DFT results

SnGe (#166) by rev-vdW-DF2 => V/N 30.8 Å³ per atom
MoW3SSe7 (#156), +2% equibiaxial strain in (0001), other strain components zero by rev-vdW-DF2 => calculated direct band gap 0.955 eV
SnMgNa2 (#194), (0001) in-plane biaxial strain of -3% by PET-OMat-S (machine-learned potential) => V/N 26.7 Å³ per atom; vs expt.: unstrained SnMgNa2 (P63/mmc): volume 27.85 Å³/atom (293 K, diffraction)
RbLaAu4O8 (I-4) by GGA-PBEsol => V/N 14.3 Å³ per atom
VSSe, freestanding sheet, constrained to the MoSSe lattice by r2SCAN meta-GGA => IP 5.96 eV
Al7Cu2Ru5 (#123), (001) in-plane biaxial strain of +0.8% by GGA-PBEsol => V/N 13.2 Å³ per atom
Co2ZrSi2 (I4/mmm), -3% biaxial strain in the (110) plane, other dimensions held by GGA-PBE => mean distance to the closest neighbouring atom 2.323 Å, smallest first-neighbour distance of cobalt 2.202 Å, longest Co bond length in the first coordination shell 2.202 Å
β-SnS (Cmcm), -1.6% uniaxial strain along [001] by PBE0@PBE (remark: doubtful) => calculated Eg 0.99 eV; vs expt.: unstrained SnS (Pnma): band gap 1.08 eV (300 K, optical absorption)